At the DFT-LDA level, SbGaSeTe2 in R3m shows a lowest zone-center optical phonon frequency (negative if imaginary) of 35.21 cm^-1.

At the DFT (PBEsol) level, scandium vanadium silicide (ScVSi2) in Pmc21 shows a calculated E_gap of 0.00 eV.

According to r2SCAN meta-GGA, MnCo2 in P-3m1 (+1% uniaxial strain along [1-100]) has an average DOS within approximately ±0.2 eV of the Fermi level of 1.507 states/eV per atom and a Fermi velocity averaged over the Fermi surface of 2.915 10⁵ m/s.

According to PBE+U, La3Sb3V2O14 in P1 has a volume of 13.7 Å³/atom.

At the GFN1-xTB (tight binding) level, indium yttrium nitride (In5YN6) in P31m shows a c44 of 13.67 GPa, a Poisson's ratio (Voigt–Reuss–Hill average) of 0.334, a longitudinal wave speed c_L in a polycrystal of 3.531 km s⁻¹, a polycrystalline shear wave velocity of 1.765 km s⁻¹ and a Θ_D (elastic) of 242.8 K.

At the DFT (PBE) level, GeTiO4 in P-421m (-1.6% biaxial strain in the (001) plane) shows a volume of 10.0 Å³/atom.

At the PW91 level, cubic perovskite ZnRbF3 in Pm-3m (+1% biaxial strain parallel to (111)) (remark: doubtful) shows a harmonic mean of the directional hole effective masses of 1.150 m_0.

At the SevenNet-0 (machine-learned potential) level, titanium manganese oxide (TiMnO4) in Cmmm shows a volume of 10.2 Å³/atom.

According to PET-OMat-S (machine-learned potential), L10 FeNi in P4/mmm (initial structure: P4/mmm) has a volume of 11.2 Å³/atom. When it is measured, the volume is 11.49 Å³/atom (diffraction).

According to PBE+D3(BJ), willemite-II Si3N4 has a calculated E_gap of 4.11 eV. Experimentally, Si3N4 (amorphous) has a band gap of 5.0 eV (298 K).

At the rev-vdW-DF2 level, SnPbSSe in R3m shows a density ρ of 5.297 g/cm^3, an average distance from each atom to its closest neighbor of 2.744 Å, a lattice constant a of 3.946 Å, a c lattice constant of 30.47 Å and an average Sn-site bond length (4 nearest neighbors) of 2.898 Å.

According to DFT (PBEsol), the Au-Ni-Sn compound AuNi3Sn4 in P2/m has a density ρ of 9.767 g/cm^3, an average distance from each atom to its closest neighbor of 2.550 Å, a lattice constant a of 5.117 Å, a b of 4.006 Å, a c lattice constant of 7.032 Å and a cell angle beta (conventional cell) of 90.81 °.